MgV2O6 (C2/m), (010) surface, 6.9 Å film
functional: HSEsol
theoretical Eg (direct): 4.294 eV

In2TeSe (Cm)
functional: PBE+D3(BJ)
E_form: -0.36 eV/atom

AuPd, thin film exposing the (11-20) face, about 8 Å thick
functional: DFT (PBEsol)
average DOS within approximately ±0.2 eV of the Fermi level: 0.935 states/eV per atom

Zn6SeS2Te3 (P31m)
functional: DFT (PBE)
E_form: -0.56 eV/atom

AlB5P5N (P31m)
functional: DFT (PBE)
electron effective mass m*: 0.34 m_0

RuNi(110) (P4/mmm), 9.0 Å film
functional: RPBE
electron work function: 4.47 eV

C49 TiSi2 (Cmcm)
functional: DFT (PBEsol)
a: 3.522 Å
b lattice parameter: 13.37 Å
lattice parameter c: 3.560 Å
density: 4.122 g cm⁻³
average nearest-neighbour interatomic distance: 2.490 Å
minimum nearest-neighbour distance: 2.398 Å
experiment: density = 3.9 g/cm³ (C49); TiSi2 (Cmcm): a = 3.55, b = 13.49, c = 3.55 Å (film, X-ray diffraction, on the paper's own axes)

hexagonal LiO (P63/mmc), (11-20) surface, 6.3 Å film
functional: HSE06@PBE
theoretical energy gap: 4.42 eV
experiment: bulk LiO (P63/mmc): optical gap = 3.0 eV (powder, 295 K, UV/Vis diffuse reflectance)